Q: What does r²SCAN give for PdPt5 (C2/m) (remark: without LO-TO splitting)?
A: The top optical phonon is 204 cm⁻¹.

Q: What does GGA-PBEsol give for HfPt3B (Pm-3m)?
A: The volume is 15.0 Å³ per atom.

Task: estimate the GGA-PBEsol result for Y2In (P63/mmc).
Answer: volume 27.3 Å³ per atom
When it is measured, the volume is 28.26 Å³/atom (diffraction).

Task: estimate the DD-RSH-CAM+SOC result for Lu2Si2O7 (C2/m) (-1.5% biaxial strain in the (100) plane).
Answer: calculated band gap 8.62 eV
Measurements on unstrained Lu2Si2O7 (C2/m) find an optical gap of 7.15 eV (10 K, exciton peak in synchrotron VUV luminescence excitation).

Task: estimate the DFT-LDA result for PbGe2Te3 (Cm) (remark: doubtful: it includes the strain energy of another functional's geometry).
Answer: energy of formation -0.15 eV per atom

Q: What does PET-OMAD-S (machine-learned potential) give for zinc-blende SnC (F-43m)?
A: The shear modulus (Hill average) is 80.24 GPa, the Young's modulus (Hill average) is 199.1 GPa, the highest zone-centre vibration of the computed cell is 626.7 cm⁻¹, the energy of mixing from C and Sn in the Fd-3m structure is 755.3 meV/atom, the Poisson's ratio (Hill average) is 0.241 and the longitudinal speed of sound in a polycrystal is 5.875 km/s.

Task: estimate the HSE result for ErMnCo4 (F-43m).
Answer: net moment 2.25 μB per atom

Q: What does GGA-PBEsol give for Ta2W2Cu (I4/mmm) (remark: without LO-TO splitting)?
A: The top optical phonon is 202 cm⁻¹.

Q: What does r²SCAN give for Mg2CdO3 (P-3m1) (remark: doubtful)?
A: The lattice thermal conductivity along the c axis at 300 K is 8.459 W/(m K).

Q: What does GGA-PBEsol give for Sr2Y2NaAgSe6 (Amm2)?
A: The calculated smallest direct gap is 1.588 eV.

Q: What does r²SCAN give for Zn3IrSn8 (Pm-3m)?
A: The calculated band gap is 0.00 eV.

Task: estimate the GFN1-xTB (tight binding) result for tungsten(IV) sulfide (R-3m) (remark: without LO-TO splitting).
Answer: top optical phonon 398 cm⁻¹
In the lab, WS2 (P63/mmc) shows a highest zone-centre phonon of 438.3 cm⁻¹ (powder, 300 K, infrared reflectance).

Q: What does DFT-LDA give for ordered PbZr0.5Ti0.5O3 (Cm) (-1.5% (010) biaxial strain)?
A: The energy relative to the unstrained cell is 4.635 meV/atom and the mean in-plane stress, positive in tension is -3.844 GPa.

Task: estimate the RS-DDH+SOC result for SrGa2H6 (R3m) (same cell size and shape as RaGa2H6).
Answer: calculated band gap 3.79 eV

Q: What does evGW0@PBEsol give for SrC2 (C2/m) (on the lattice of CaC2)?
A: The calculated smallest direct gap is 3.899 eV.

Q: What does TPSSh give for ordered Ba0.5Sr0.5Zn2O3 (C2/m)?
A: The calculated band gap is 2.39 eV.

Task: estimate the r²SCAN result for HgPbF6 (R-3).
Answer: volume 15.9 Å³ per atom

Task: estimate the SevenNet-l3i5 (machine-learned potential) result for AuRhS2 (R-3m).
Answer: shear modulus (Hill average) 20.49 GPa, Young's modulus (Hill average) 57.73 GPa, elastic constant C11 116.5 GPa, elastic constant C12 74.27 GPa, elastic constant C13 97.04 GPa and elastic constant C33 271.0 GPa

Task: estimate the r²SCAN result for ordered CaS0.25Se0.75 (Pmmm).
Answer: calculated band gap 2.53 eV

Q: What does r²SCAN give for HfZr2Pt3Sn3 (Amm2)?
A: The volume is 19.8 Å³ per atom.

Q: What does CAM-B3LYP give for VIrGe (F-43m)?
A: The calculated smallest direct gap is 4.211 eV.

Q: What does r2SCAN+SOC give for ordered Sc0.4Ga0.6N (Imm2)?
A: The calculated smallest direct gap is 2.995 eV.

Task: estimate the MACE-MPA-0 (machine-learned potential) result for WMoRhCu (Pmmm) (on the lattice of WMoRhPt) (remark: without LO-TO splitting).
Answer: top optical phonon 184 cm⁻¹

Q: What does r2SCANh give for Sr2MnZnO2Te2 (Cm)?
A: The net moment is 0.00 μB per atom.

Task: estimate the GGA-PBEsol result for MgScNi (Cmcm).
Answer: bulk modulus 84 GPa

Task: estimate the GGA-PBEsol result for Be3ZnTe4 (P-43m).
Answer: energy of formation -0.35 eV per atom

Task: estimate the r2SCAN+SOC result for Y3Zn2In (P4/mmm).
Answer: volume 23.9 Å³ per atom

Q: What does optB88-vdW give for thortveitite-type scandium digermanate (C2/m) (+1.5% (100) biaxial strain)?
A: The volume is 12.9 Å³ per atom.

Task: estimate the r²SCAN result for hexagonal diamond elemental silicon (P63/mmc) (+3% (10-10) biaxial strain) (remark: without LO-TO splitting).
Answer: top optical phonon 500 cm⁻¹
As measured, unstrained Si (4-layer polytype, P63/mmc) has a highest zone-centre phonon of 516 cm⁻¹ (powder, Raman at room temperature).

Q: What does r2SCAN-L give for HfZrCo4 (F-43m)?
A: The volume is 13.3 Å³ per atom.

Task: estimate the BEEF-vdW result for MnGaGe (P4/nmm) (ε_[100] = -0.8%, uniaxial) (remark: doubtful).
Answer: energy relative to the unstrained cell 0.333 meV/atom and uniaxial stress, positive in tension -0.745 GPa

Q: What does optB88-vdW give for KGeO6I (P312)?
A: The bulk modulus is 57 GPa.